Simulation summary

When the (100) surface of Ag2CdSiS4 (space group I-42m) (13.8 Å film) is calculated with DFT-LDA, the theoretical VBM–CBM gap is 0.71 eV. Experimentally, bulk Ag2CdSiS4 (Pmn21) has a band gap of 2.56 eV (powder, diffuse reflectance).
When TiVRhGa (space group F-43m) is calculated with HISS, the theoretical VBM–CBM gap is 1.11 eV.
When trigonal TiNb2Ru3 (space group P-3m1, No. 164) is calculated with HISS, the theoretical VBM–CBM gap is 0.00 eV.
We ran HSEsol on the (1 1 0) tetragonal zinc monoselenide surface (space group P42/mnm, No. 136) (film 12.1 angstroms in thickness) (remark: doubtful: the cell's symmetry or starting geometry may have kept it from a lower structure) and found that its theoretical VBM–CBM gap is 0.41 eV. Experimentally, bulk ZnSe (zincblende, F-43m) has a band gap of 2.7 eV (298 K).
When orthorhombic Cs2SnBrI3 (space group Immm, No. 71) is calculated with HISS, the theoretical VBM–CBM gap is 1.58 eV.
When the (0 1 0) orthorhombic NbWMo4 surface (space group Cmm2, No. 35) (film 8.9 angstroms in thickness) is calculated with HSE12s+SOC, the theoretical VBM–CBM gap is 0.00 eV.
We ran HSE06 hybrid DFT on cubic LiNbCoAl (space group F-43m, No. 216) and found that its theoretical VBM–CBM gap is 0.95 eV.
When the (0 0 1) orthorhombic Cs3H2F surface (space group Immm, No. 71) (film 6.5 angstroms in thickness) is calculated with HISS+SOC, the theoretical VBM–CBM gap is 2.96 eV.
When the (10-10) surface of Sr2LaAg6 (space group P6/mmm) (7.1 Å film) is calculated with HSE06 hybrid DFT, the theoretical VBM–CBM gap is 0.00 eV.
When the (10-10) rhombohedral CoPtF6 surface (space group R-3, No. 148) (film 7.2 angstroms in thickness) is calculated with HISS, the theoretical VBM–CBM gap is 0.90 eV.
When the (100) surface of Fe2Pd8Sb (space group C2/m) (13.3 Å film) is calculated with HSE03, the theoretical VBM–CBM gap is 0.00 eV.
We ran HSE06 hybrid DFT on monoclinic Sc3HfO6 (space group P21/m, No. 11) and found that its theoretical VBM–CBM gap is 0.00 eV.
When Mo3Ga2B2 (space group Immm) is calculated with rev-vdW-DF2, the theoretical VBM–CBM gap is 0.00 eV.
When the (0 1 0) monoclinic FrSeO2F surface (space group P21/m, No. 11) (film 9.9 angstroms in thickness) is calculated with BEEF-vdW, the theoretical VBM–CBM gap is 3.65 eV.
We ran r2SCAN+SOC on the (1 0 0) tetragonal MgLaSn surface (space group P4/nmm, No. 129) (film 18.4 angstroms in thickness) and found that its theoretical VBM–CBM gap is 0.00 eV.
We ran revTPSS on hexagonal Ca3Ag3As2P (space group P-62m, No. 189) and found that its theoretical VBM–CBM gap is 0.00 eV.
When the (1 0 0) tetragonal KAg2VO4 surface (space group I-42m, No. 121) (film 14.5 angstroms in thickness) is calculated with r2SCAN meta-GGA, the theoretical VBM–CBM gap is 1.37 eV.
We ran HSEsol on the (11-20) surface of HgZn2S3 (space group R3m) (7.8 Å film) and found that its theoretical VBM–CBM gap is 2.68 eV.
We ran HSE06 hybrid DFT on the (1 0 0) tetragonal YPd3Au4 surface (space group I4/mmm, No. 139) (film 4.1 angstroms in thickness) and found that its theoretical VBM–CBM gap is 0.00 eV.
When a film, in (010) orientation, of SrYAuSe3 (with a thickness of about 8 Å, orientation given in the ordered crystal's own axes) is calculated with DFT-LDA, the theoretical VBM–CBM gap is 1.74 eV.
When monoclinic Ca3Ga4Al2 (space group C2/m, No. 12) is calculated with OFR2, the theoretical VBM–CBM gap is 0.00 eV.
When the (1 1 0) tetragonal Ni4Si surface (space group I4/m, No. 87) (film 7.7 angstroms in thickness) is calculated with r2SCAN meta-GGA, the theoretical VBM–CBM gap is 0.00 eV.
We ran PBEsol+DMFT on cubic Ni2AuIn (space group Fm-3m, No. 225) and found that its theoretical VBM–CBM gap is 0.00 eV.
When the (001) surface of MgRhZn (space group I4/mmm) (13.6 Å film) is calculated with HSE06 hybrid DFT, the theoretical VBM–CBM gap is 0.00 eV.